DFT (PBE) gives NbRh2 (P6422) (at 4.5 GPa) a volume of 15.2 Å³ per atom.

In experiments on Cu2MgSe4Si (Pmn21), the volume is 21.98 Å³/atom (293 K, diffraction). PET-OMat-S (machine-learned potential) predicts that wurtz-stannite Cu$_2$MgSe$_4$Si has a volume of 22.5 Å³ per atom.

DFT (PBE) gives ordered Sn$_{0.5}$Ge$_{0.5}$Sc$_2$Te$_4$ (C222) (+2% biaxial strain in the (001) plane) a volume of 31.0 Å³ per atom.

PET-OMat-S (machine-learned potential) predicts that the Ir-Ni-Cu-Al compound IrNi$_2$Cu$_2$Al$_5$ (Cm) has a volume of 13.8 Å³ per atom.